First-principles data

Task: estimate the PBEsol result for the (10-10) surface of Zr3Rh2PdAl3 (space group P-62m) (18.5 Å film).
Answer: work function 4.0 eV

Task: estimate the LDA result for PbSr$_3$Te$_4$ (space group P4/mmm) (remark: doubtful: it includes the strain energy of another functional's geometry).
Answer: formation energy -1.5 eV per atom

Task: estimate the HSE06 result for a (001) film of TlCO2H (about 9 Å thick, with Se for the outermost O).
Answer: computed band gap 2.8 eV

Task: estimate the LDA result for the point defect F$_{\mathrm{Cl}}$ (site 1 of 2) in RbICl$_6$ (space group C2/m) (1 in 24) (remark: doubtful: it includes the strain energy of another functional's geometry).
Answer: substitution energy -1.3 eV

Q: What does r2SCAN give for the (101) surface of Au$_4$Nb (space group I4/mmm) (5.7 Å film)?
A: The work function is 4.7 eV.

Task: estimate the TASK result for N substituting for O (site 3 of 3) in Y2ZrO5 (space group C2/c) (1 in 20).
Answer: net spin moment of the cell 1 μB and largest spin moment on one atom 0.606 μB

Q: What does PET-MAD-S 1.6 (machine-learned potential) give for the (001) surface of A15 Mo (5.6 Å film)?
A: The surface energy is 3.0 J/m².
In experiments on Mo (phase not stated), the mean surface energy is 2.63 J/m² (at melting point, in vacuum, zero creep).

Q: What does r2SCAN give for the (001) surface of BiIrSe (space group P2$_1$3) (12.6 Å film)?
A: The electron affinity is 4.4 eV.

Q: What does HSE06 give for the point defect Sb$_{\mathrm{Pt}}$ in pyrite PtN$_2$ (1 in 16) (remark: doubtful: it includes the strain energy of another functional's geometry)?
A: The substitution energy is 2.9 eV.

Q: What does HSE06 give for the (100) surface of CaNiAsN (space group P4/nmm) (7.3 Å film)?
A: The computed band gap is 0.0 eV.

Task: estimate the MS0 result for the point defect Va$_{\mathrm{Al}}^{×}$ (next to 6 Al and 6 Hf) in Al$_2$VHf$_3$C$_2$ (space group P3m1) (32-atom cell, from the pure elements) (remark: doubtful: it includes the strain energy of another functional's geometry).
Answer: formation energy 3.0 eV

Task: estimate the SevenNet-l3i5 (machine-learned potential) result for Au$_2$Pd$_{10}$SbAs (space group I4/mmm).
Answer: transverse speed of sound in a polycrystal 1.705 km/s and elastic Debye temperature 222.5 K

Task: estimate the HISS result for the (100) surface of FeScSi (space group I4/mmm) (7.7 Å film).
Answer: density of states within about 0.2 eV of the Fermi level 0.320 states/eV per atom, spin polarisation near the Fermi level -34.17 % and largest spin moment on one atom 2.695 μB

Q: What does PBEsol give for the (11$\bar{2}$0) surface of AgNa$_4$Cl$_5$ (space group R$\bar{3}$m) (5.9 Å film)?
A: The mean distance to the nearest neighbour is 2.657 Å, the distance between the film's outermost nuclei is 3.983 Å and the shortest distance between two atoms is 2.447 Å.

Q: What does HLE16 give for tetragonal TcCsO$_4$?
A: The computed band gap is 3.5 eV.

Q: What does rev-vdW-DF2 give for the (11$\bar{2}$0) surface of Hf$_4$C$_2$AsTe (space group P$\bar{6}$m2) (3.4 Å film)?
A: The density of states within about 0.2 eV of the Fermi level is 0.583 states/eV per atom.

Task: estimate the r2SCAN result for the (100) surface of Al$_2$Ba$_3$GeSi (space group Imm2) (10.7 Å film).
Answer: mean distance to the nearest neighbour 2.931 Å, distance between the film's outermost nuclei 9.373 Å and shortest distance between two atoms 2.403 Å

Q: What does r2SCAN give for the (100) surface of Fr5AuBr4 (space group I4/mmm) (7.8 Å film)?
A: The electron affinity is 1.9 eV.

Task: estimate the PBEsol result for Ni$_4$GdSi (space group Cmmm).
Answer: net magnetic moment 1.2 μB per atom
As measured, it has a saturation moment per atom of 1.2 μB (powder, 5 K, magnetisation in 50 kOe).

Q: What does PBEsol+SOC give for the (111) surface of L12 Al$_3$U (9.7 Å film) (remark: not the ground state; doubtful)?
A: The net magnetic moment is 0.4 μB per atom.

Task: estimate the r2SCAN result for Zn$_5$S$_3$Te$_2$ (space group R3m).
Answer: computed widest gap near the Fermi level 0.696 eV and computed gap between filled and empty levels 0.696 eV

Q: What does r2SCAN+rVV10 give for the (010) surface of V5Cu (space group Cmmm) (6.0 Å film)?
A: The surface energy is 3.5 J/m².

Q: What does HSE06 give for the (100) surface of Sr$_5$Se$_4$Te (space group I4/m) (19.9 Å film)?
A: The computed band gap is 2.8 eV.

Task: estimate the PET-OMat-S (machine-learned potential) result for Ti$_2$Te (space group C2/m).
Answer: volume 21 Å³ per atom